crystal, symmetry, system, method, remark, result, observed
NiCo2Fe3, No. 123, -, vdW-DF, -, magnetic moment 2.05 μB per atom, -
CdPb2I6, No. 156, "Ga substitutional on Pb (site 1 of 2), substitution level 1/8", rev-vdW-DF2, "doubtful: the moment doesn't fit the electron count, so bands are partly filled on this k-mesh", net spin moment of the cell 0.784 μB; largest spin moment on one atom 0.211 μB, -
β-ZrSi, -, -, PBE, -, lattice constant a 3.777 Å; lattice constant b 9.963 Å; lattice constant c 3.767 Å; density 5.591 g/cm³; mean distance to the nearest neighbour 2.600 Å; shortest distance between two atoms 2.451 Å, "a = 3.764, b = 9.917, c = 3.748 Å (diffraction, on the paper's own axes); ZrSi (phase not stated): density 5.56 g/cm³ (X-ray)"
LiCl, No. 71, "Zn substitutional on Li, +1.5% (110) epitaxial strain, dopant fraction 1/27", LDA, -, calculated widest gap near the Fermi level 3.568 eV; calculated gap between filled and empty levels 0.132 eV, undoped LiCl (Fm-3m): band gap 9.4 eV
Sb2Se2Te, R3m, "sheet, 1 layer", vdW-DF-cx, doubtful, electron affinity 4.85 eV, -
(100)-oriented t-ZrO2 surface, -, film 10.8 angstroms in thickness, HSE06@PBE, -, ionization energy 6.98 eV, -
roquesite (InCuS2), -, "(110) face, film 7.8 angstroms in thickness", r2SCAN, -, ionization energy 5.20 eV, InCuS2 (I-42d): ionisation energy 5.05 eV
(100)-oriented SnCuAg2 surface, No. 31, film 9.2 angstroms in thickness, MACE-MPA-0 (machine-learned potential), -, surface energy 0.62 J/m², -